Q: What does DFT (r2SCAN) give for phosphorus oxynitride [#31]?
A: The theoretical band gap E$_g$ is 4.5 eV.

Task: estimate the DFT (r2SCAN) result for TiFeBe$_4$ [#164].
Answer: E$_f$ -0.2 eV/atom

Q: What does r2SCAN+rVV10 give for Cs$_2$RbInBr$_6$ [#225]?
A: The density is 3.98 g/cm^3, the signed distance to the hull of all other phases (positive above) is 46 meV per atom and the E$_{coh}$ is 3.03 eV/atom.

Experiment gives Fe (Im-3m) an ordered moment of 2.18 μB (for Fe, spin moment, 3d plus 4s, neutron diffraction) and a saturation magnetisation of 2.14 T (290 K).
Q: What does DFT (r2SCAN) give for ferrite (iron)?
A: The largest local moment is 2.81 μ_B, the magnetization is 2.62 T, the spin polarization ratio at the Fermi energy (absolute value) is 66 % and the energy of the lowest non-ferromagnetic order relative to the ferromagnetic state is 141 meV per magnetic atom.

Task: estimate the r2SCAN+rVV10 result for Mg$_2$PtO$_4$ [#74].
Answer: V/N 11 Å³/atom

Q: What does hybrid DFT (HSE06) give for Tb$_3$BiO$_6$ [#146] (remark: 4f levels left out)?
A: The theoretical band gap E$_g$ is 4.4 eV.

In experiments on NbNiP2 (Pnma), the density is 6.25 g/cm³ (orthorhombic, directly measured density).
Q: What does DFT (r2SCAN) give for NbNiP$_2$ [#62]?
A: The density is 6.46 g/cm^3, the E$_{coh}$ is 5.27 eV/atom and the density of states at the Fermi level is 0.31 per eV per atom.

Q: What does DD-r2SCANH with spin-orbit coupling give for Cs2PdAs2 [Cmcm]?
A: The theoretical band gap E$_g$ is 1.7 eV.

Measurements on BaO (Fm-3m) find a band gap of 4.2 eV (single crystal).
Task: estimate the G0W0 with the Bethe-Salpeter equation (from r2SCAN) result for rock-salt BaO [Fm-3m].
Answer: theoretical G0W0+BSE optical gap 3.50 eV, G0W0-BSE energy of the first direct exciton 3.50 eV and theoretical excitonic binding energy entering the optical bandgap 0.34 eV

Q: What does DFT (r2SCAN) give for LaLu$_2$Pt$_2$ [#156]?
A: The signed distance to the hull of all other phases (positive above) is 86 meV per atom and the density of states at the Fermi level is 0.40 per eV per atom.

Task: estimate the r2SCAN+rVV10 result for CsRb$_2$AuGe$_4$ [#59].
Answer: theoretical band gap E$_g$ 1.1 eV

In the lab, NiTiO3 (R-3) shows a volume of 10.11 Å³/atom (diffraction).
Task: estimate the r2SCAN+rVV10 result for LiNbO3-type nickel titanate.
Answer: V/N 10 Å³/atom

Q: What does r2SCAN+U give for Ni4MnO5 [C2/m]?
A: The V/N is 9 Å³/atom.

Q: What does DFT (r2SCAN) give for Mo$_3$S$_4$ [#176]?
A: The largest local moment is 0.25 μ_B, the magnetization is 0.10 T, the spin polarization ratio at the Fermi energy (absolute value) is 61 % and the energy of the lowest non-ferromagnetic order relative to the ferromagnetic state is 3 meV per magnetic atom.

Task: estimate the r2SCAN+rVV10 result for Ca5Se4I2 [P-3m1].
Answer: magnetization M 0.0 μ_B/atom

Task: estimate the DFT (r2SCAN) result for GdRh$_4$B$_4$ [#137].
Answer: magnetization M 0.8 μ_B/atom

Q: What does r2SCAN+rVV10 give for β-silver telluride [#14] (spin-restricted)?
A: The rigidity modulus is 12.4 GPa and the tensile modulus is 34.3 GPa.

When K2SiF6 (Fm-3m) is measured, the optical gap is 9.6 eV (powder, 7.3 K, exciton peak in synchrotron VUV luminescence excitation spectrum).
Task: estimate the hybrid DFT (HSE06) result for hexagonal K2SiF6 [P63mc].
Answer: theoretical minimum direct band gap 9.97 eV

Task: estimate the DFT-PBE result for BaSnTeO$_6$ [#149].
Answer: magnetization M 0.0 μ_B/atom

Q: What does DFT (r2SCAN) give for silver bismuth sulfide [#152]?
A: The magnetization M is 0.0 μ_B/atom.

Q: What does r2SCANh give for MoO(P$_2$O$_7$) [#1]?
A: The V/N is 14 Å³/atom.

Task: estimate the DFT (r2SCAN) result for Nb$_7$Cu$_6$ [#166].
Answer: magnetization M 0.0 μ_B/atom

Task: estimate the DFT-PBE result for Sr$_3$Cr$_2$O$_8$ [#166].
Answer: density 4.43 g/cm^3, signed distance to the hull of all other phases (positive above) -28 meV per atom, E$_{coh}$ 5.43 eV/atom and density of states at the Fermi level 0.76 per eV per atom

Q: What does r2SCAN+rVV10 give for BaGeF$_4$ [#39]?
A: The magnetization M is 0.0 μ_B/atom.

Task: estimate the r2SCAN+U+rVV10 result for Ca$_2$MnGaO$_5$ [#46].
Answer: largest local moment 3.36 μ_B, magnetization 0.43 T, spin polarization ratio at the Fermi energy (absolute value) 100 % and energy of the lowest non-ferromagnetic order relative to the ferromagnetic state 7 meV per magnetic atom

Task: estimate the hybrid DFT (HSE06) result for Th2N2Te3 [Immm].
Answer: theoretical band gap E$_g$ 0.3 eV

Task: estimate the r2SCAN+U result for CsCr2F6 [P-1] (remark: the magnetic order is undecided).
Answer: largest local moment 3.11 μ_B, magnetization 0.32 T and energy of the lowest non-ferromagnetic order relative to the ferromagnetic state -1 meV per magnetic atom

Q: What does HSEsol give for Ag$_4$MgSnTe$_4$ [#99]?
A: The magnetization M is 0.0 μ_B/atom.

Task: estimate the DFT (r2SCAN) result for K$_2$FeAs$_2$ [#72].
Answer: theoretical band gap E$_g$ 0.0 eV

In the lab, Ba2Sb (La2Sb type, I4/mmm) shows a density of 5.23 g/cm³ (X-ray diffraction).
Task: estimate the DFT (r2SCAN) result for Ba$_2$Sb [#129].
Answer: density 5.05 g/cm^3, signed distance to the hull of all other phases (positive above) 36 meV per atom and E$_{coh}$ 3.28 eV/atom

Task: estimate the derived from the RPA on formation and cohesion (on PBEsol's orbitals) result for molybdenum mononitride [#194].
Answer: random-phase approximation (RPA) formation energy E$_f$ normalized per N atom -0.76 eV

Task: estimate the DFT (r2SCAN) result for Li$_2$CoSe$_2$ [#72].
Answer: magnetization M 0.0 μ_B/atom